Antimony on the selenium site (site 1 of 3) in Cd<sub>4</sub>Se<sub>3</sub>Te (No. 7) (1 in 12) was studied in DFT (PBEsol), where its substitution energy equals 2.09 eV. Within DFT (PBEsol), CoPd<sub>3</sub>Ni<sub>3</sub> (No. 44) is found to have a magnetic moment per atom of 0.71 μB per atom. Within DFT (PBEsol), Pd<sub>5</sub>Sn (No. 155) is found to have an elastic constant C<sub>33</sub> of 291.8 GPa, an elastic constant C<sub>44</sub> of 40.52 GPa, a Poisson's ratio (Hill) of 0.374, a polycrystalline longitudinal sound velocity of 4.673 km s⁻¹, a v<sub>t</sub> (polycrystal) of 2.098 km s⁻¹ and a Debye temperature (elastic) of 283.8 K. Within DFT (PBEsol), the (010) surface plane of Nb<sub>2</sub>VSe<sub>4</sub> (No. 12) (5.2 Å film) (remark: not the ground state) is found to have a DOS near E<sub>F</sub> (about ±0.2 eV) of 0.609 states/eV per atom, a spin polarisation in the vicinity of the Fermi level of 26.69 % and a maximum atom-resolved spin moment of 1.972 μ_B. The (110) surface plane of pyrite-type magnesium ditelluride (7.4 Å film) was studied in HSE06@PBE, where its CBM depth below vacuum equals 3.57 eV. Within DFT (r2SCAN), tin on the silicon site in NiSiP<sub>2</sub> (No. 156) (11.1% Sn) is found to have a cell parameter a of 3.497 Å, a c-axis lattice parameter of 6.420 Å, an average distance from the dopant site to its 4 nearest neighbors of 2.500 Å and a relative change in volume per atom of 1.875 %. Within DFT (PBEsol), the (100) surface of Cu5Ge (Cmmm) (7.3 Å film) is found to have an E<sub>vac</sub> − E<sub>F</sub> of 4.68 eV. Within HISS, lutetium phosphate (No. 88) is found to have a calculated largest energy gap near the Fermi level of 8.914 eV and a calculated electronic gap between occupied and empty levels of 8.914 eV. As measured, LuPO4 (I41/amd) has an optical gap of 8.6 eV (host exciton creation energy). Within DFT (r2SCAN), SiN<sub>2</sub> (No. 205) is found to have a calculated largest energy gap near the Fermi level of 5.768 eV and a calculated electronic gap between occupied and empty levels of 5.768 eV. Within DFT (PBEsol), the (11-20) surface of SrRuFeO6 (P312) (10.1 Å film) (remark: doubtful: the cell isn't fully relaxed) is found to have a magnetic moment per atom of 0.22 μB per atom. The (0001) surface plane of MoZn<sub>3</sub> (No. 194) (6.6 Å film) was studied in DFT (PBEsol), where its E<sub>vac</sub> − E<sub>F</sub> equals 4.51 eV. Boron on the germanium site (site 2 of 2) in Ge<sub>2</sub>Si<sub>3</sub>C<sub>3</sub> (No. 6) (1 in 8) was studied in DFT (PBEsol), where its DOS near E<sub>F</sub> (about ±0.4 eV) equals 0.142 states/eV per atom.